Task: estimate the DFT-PBE result for tetragonal ordered Si0.75Sn0.25 [P-4m2] (-0.8% equibiaxial strain in (001)) (remark: without LO-TO splitting).
Answer: highest zone-center phonon frequency 450 cm⁻¹

Q: What does DFT-PBEsol give for monoclinic SnGe3Se2S2 [Pm]?
A: The computed smallest direct gap is 0.950 eV.

Q: What does DFT-r2SCAN give for monoclinic HfVO4 [Pc] (-2% equibiaxial strain in (001))?
A: The largest spin moment on one atom is 1.003 μB, the energy relative to the unstrained cell is 11.05 meV/atom and the mean in-plane stress, positive in tension is -8.210 GPa.

Q: What does PET-OMat-S (machine-learned potential) give for trigonal NiCu2Al6 [P-3m1]?
A: The shear modulus (Hill average) is 39.58 GPa, the Young's modulus (Hill average) is 104.4 GPa, the elastic constant C11 is 149.6 GPa, the elastic constant C12 is 70.72 GPa, the elastic constant C13 is 68.21 GPa and the elastic constant C33 is 154.4 GPa.

Q: What does DFT-PBE give for Cd4SiS6 [Cc] (+5.4% shear strain between [010] and [100])?
A: The mean electron effective mass is 0.19 electron masses.

Q: What does DFT-PBEsol give for tetragonal KCeIrO4 [I4mm]?
A: The formation energy is -1.93 eV per atom.

Q: What does MACE-MPA-0 (machine-learned potential) give for monoclinic InGaAl2Se6 [Pm]?
A: The formation energy is -0.68 eV per atom.

Q: What does GW (G0W0 from PBEsol) give for Li3PS4 [I-42m]?
A: The computed smallest direct gap is 4.571 eV.

Task: estimate the MACE-MPA-0 (machine-learned potential) result for Pt3RhAl4 [R3].
Answer: elastic constant C44 81.39 GPa

Task: estimate the DFT-PBE result for monoclinic KNaH2Te2 [Pm] (+3.6% strain applied along the [010] axis).
Answer: longest distance from Na to its first shell of neighbours 4.082 Å and mean transverse strain -0.882 %

Q: What does DFT (LDA) give for NaBiHf2O6 [R3] (at 4 GPa)?
A: The mean electron effective mass is 0.54 electron masses.

Task: estimate the revPBE+D3(BJ) result for GaSb (remark: without LO-TO splitting).
Answer: highest zone-center phonon frequency 230 cm⁻¹
As measured, GaSb (F-43m) has a highest zone-centre phonon of 225.6 cm⁻¹ (zinc blende, Raman scattering).

Task: estimate the DFT-HSE06 result for cubic CsSnBr3 [Pm-3m] (+1.6% biaxial strain in the (001) plane).
Answer: computed smallest direct gap 1.179 eV

Task: estimate the DFT-PBE result for MoRu2Co [P4/mmm].
Answer: elastic constant C13 223.2 GPa, elastic constant C33 413.7 GPa, elastic constant C44 203.2 GPa, Poisson's ratio (Hill average) 0.268, longitudinal speed of sound in a polycrystal 6.675 km/s and transverse speed of sound in a polycrystal 3.761 km/s

Task: estimate the DFT-PBEsol result for monoclinic Zn2SnGeN4 [Pc] (-1% strain applied along the [100] axis).
Answer: computed smallest direct gap 0.834 eV

Task: estimate the DFT-HSE06 result for orthorhombic LaScO3 (+1.5% strain applied along the [100] axis).
Answer: computed band gap 5.86 eV
Experimentally, unstrained LaScO3 (Pnma) has a band gap of 6.0 eV (onset of optical conductivity).